Computed values

KLaSiS₄ [P2₁, no. 4] | r²SCAN+rVV10 | number of 3p electrons per sulfur atom in filled states 4.8 | occupied S 3p band centre relative to the VBM -1.81 eV
intermetallic LaPd₆Al₁₂ [R3̄m, no. 166] | r²SCAN | Pd quadrupolar coupling magnitude 29.9 MHz | Pd NQR frequency ν_NQR (highest line) 8.10 MHz
intermetallic GdCu [Pm3̄m, no. 221], 155Gd Mössbauer spectrum | r²SCAN | isomer shift δ at the Gd site referred to a source embedded in SmPd₃ 0.10 mm/s | signed quadrupole coupling constant (QCC) of Gd -1.10 mm/s | electric field gradient (EFG) V_zz at gadolinium nuclei -2.50 ×10²¹ V/m² | η_Q(Gd) 0.00
intermetallic Ca₂CuAu₃ [Fmmm, no. 69] | r²SCAN | DOS at the Fermi level 0.30 per eV per atom
calcium magnesium platinum silicide Ca₂MgPt₃Si₄ [P4̄m2, no. 115] | r²SCAN | DOS at the Fermi level 0.39 per eV per atom
intermetallic Mg₄PdAu₅ [C2/m, no. 12] | r²SCAN | mean atomic volume 17 Å³/atom
strontium niobium vanadium oxide SrNb₂V₂O₁₁ [Cm, no. 8] | HSE06 | computed energy gap 3.7 eV; vs measured: band gap = 2.01 eV (powder, UV-vis diffuse reflectance)
TaCl4 [C2/m] | r²SCAN+rVV10 | m_e* 2.50 m₀
intermetallic Sr₂Zn₁₅Al₂ [R3̄m, no. 166] | r²SCAN | nearest-neighbour Zn–Zn distance 2.59 Å | nearest-neighbour Al–Al distance 2.61 Å | nearest-neighbour Sr–Al distance 3.20 Å
PbCuTe₂O₇ [Pbcm, no. 57] | r²SCAN shifted to the HSE06 gap | n (E ∥ a, λ = 589 nm) 2.20 | refractive index n_b at 589 nm 2.04 | refractive index along the c axis at 589 nm 2.23
silver palladium fluoride Ag₄PdF₇ [P1, no. 1] | r²SCAN | K/G 6.45 | longitudinal sound velocity v_L 3.47 km/s | v_t 1.24 km/s | mean sound velocity v_m 1.41 km/s | θ_Debye 173 K | κ_min 0.56 W/(m K)
Ca2Lu2Sn2O [I4/mmm] | r²SCAN | interband ε_2 at 0.5 eV 16 | interband ε_2 at 0.75 eV 12 | interband ε_2 at 1 eV 11 | interband ε_2 at 1.25 eV 11 | interband ε_2 at 1.5 eV 12 | interband ε_2 at 2 eV 10
intermetallic V₄Mo₃Sn [P4/mmm, no. 123] | r²SCAN | V-3d N(E_F) per eV per V atom 0.67 | Mo-4d N(E_F) per eV per Mo atom 0.26 | Sn-5s N(E_F) per eV per Sn atom 0.022 | Sn-5p N(E_F) per eV per Sn atom 0.17
intermetallic La₂RhZn₂ [C2/m, no. 12] | r²SCAN | wavelength of the dip in reflectivity 510 nm | R_min at the reflectivity dip 48 %
WMoTeSe2S [P3m1] | r²SCAN+rVV10 | number of 5p electrons per tellurium atom in filled states 4.1 | tellurium 5p band centre (filled states only, Fermi level at zero) -3.47 eV | number of 4p electrons per selenium atom in filled states 4.2 | selenium 4p band centre (filled states only, Fermi level at zero) -3.89 eV | number of 3p electrons per sulfur atom in filled states 4.3 | sulfur 3p band centre (filled states only, Fermi level at zero) -4.34 eV
C₁₈H₃₀Cl₂O₂P₂PtS₂ [P1̄, no. 2] | r²SCAN+rVV10 | enthalpy of formation -0.3 eV per atom